Calculated properties

Q: What does HSE06 give for tetragonal CdFe2O4 in I41/amd?
A: The calculated direct gap Eg,dir is 2.987 eV and the largest local magnetic moment (spin contribution) is 4.213 μ_B.
Experimentally, CdFe2O4 (alloy, Fd-3m) has a smallest direct gap of 2.1 eV (film, 130 nm, optical absorption).

Task: estimate the HSE06@PBE result for a sheet of Ga4Te2SeS.
Answer: calculated direct gap Eg,dir 1.644 eV

Task: estimate the HSEsol result for tetragonal HfO6SnSr2 in P4/mmm.
Answer: calculated direct gap Eg,dir 5.679 eV

Task: estimate the HSE06@PBE result for monoclinic AlNa3P2 in C2/c.
Answer: calculated direct gap Eg,dir 2.342 eV

Task: estimate the r²SCAN result for tetragonal Hf2O7Sr3 in I4/mmm (in the unit cell of Sr3Ti2O7).
Answer: calculated direct gap Eg,dir 4.553 eV

Task: estimate the TPSS result for NaCl-type BrLi.
Answer: calculated direct gap Eg,dir 5.207 eV
In experiments on it, the band gap is 7.9 eV.

Q: What does PBEsol give for cubic GaN in Fm-3m (in the unit cell of AlN)?
A: The calculated direct gap Eg,dir is 4.548 eV.
In the lab, unstrained GaN (wurtzite, P63mc) shows a band gap of 3.4 eV (optical).

Task: estimate the HSE06@PBE result for rhombohedral Li2NbO6Ta in R-3.
Answer: calculated direct gap Eg,dir 4.857 eV

Q: What does PBE give for SnSiO4 in F-43m (at 1.5 GPa)?
A: The calculated direct gap Eg,dir is 3.126 eV.

Q: What does HSE06@PBE give for NaCsGeCl6 in F-43m (-0.8% biaxial strain in the (110) plane)?
A: The calculated direct gap Eg,dir is 2.794 eV.

Q: What does PBE0 give for InGa3TeSe3 in P3m1 (+1.5% biaxial strain in the (0001) plane)?
A: The calculated direct gap Eg,dir is 1.494 eV.

Task: estimate the LDA result for hexagonal BN (+3% [1-100] uniaxial strain).
Answer: calculated direct gap Eg,dir 3.297 eV
Measurements on BN (hexagonal (layered), P63/mmc) find a smallest direct gap of 6.42 eV (film, 300 K, photocurrent excitation spectroscopy).

Q: What does HSE06@PBE give for an atomically thin sheet of Ba5O6Sn (in the unit cell of Pb5SnO6)?
A: The calculated direct gap Eg,dir is 1.090 eV.

Task: estimate the r²SCAN result for rhombohedral ordered PbS0.4Se0.6 in R-3m (+1.5% [11-20] uniaxial strain).
Answer: calculated direct gap Eg,dir 0.724 eV

Task: estimate the HSE06@PBE result for calcio-olivine (Ca2O4Si) ((001) in-plane biaxial strain of -1.5%).
Answer: calculated direct gap Eg,dir 6.172 eV

Q: What does optB86b-vdW give for monoclinic ordered RuGe0.5Si0.5 in P21 (+1.6% axial strain along [010] at fixed cross-section) (remark: doubtful: the gap is so narrow that the bands may be crossed or inverted)?
A: The calculated direct gap Eg,dir is 0.259 eV.
Measurements on unstrained RuGe0.5Si0.5 (alloy, P213) find a band gap of 0.2 eV (electrical transport).

Q: What does PBEsol give for trigonal Al5N6Sc in P3m1?
A: The calculated direct gap Eg,dir is 3.172 eV.

Q: What does GW (G₀W₀@PBE) give for Sn4SSe3 in Pm (at 6 GPa) (remark: doubtful: the step to a band edge, which was taken from another method's bands, may not hold here)?
A: The calculated direct gap Eg,dir is 0.405 eV.
When Sn4SSe3 (alloy, Pnma) at ambient pressure is measured, the band gap is 0.94 eV (300 K).

Q: What does PBE0@PBE give for a sheet of Mo2Se3Te?
A: The calculated direct gap Eg,dir is 2.446 eV.

Q: What does GW (G₀W₀@LDA) give for rhombohedral Cu3LiO2 in R-3m?
A: The calculated direct gap Eg,dir is 2.226 eV.

Q: What does HSE06@PBE give for defect chalcopyrite Al2Se4Zn (-2% [001] uniaxial strain)?
A: The calculated direct gap Eg,dir is 3.002 eV.
Measurements on unstrained Al2Se4Zn (I-4) find a band gap of 3.5 eV (single crystal, 298 K).

Task: estimate the WC+SOC result for antifluorite Li2Te (+0.75% [001] uniaxial strain).
Answer: calculated direct gap Eg,dir 2.667 eV

Q: What does HSE06 give for BaPbPI in Pmm2?
A: The calculated direct gap Eg,dir is 1.307 eV.

Task: estimate the GW (G₀W₀@PBE) result for LiAlS2 in R3m.
Answer: calculated direct gap Eg,dir 3.347 eV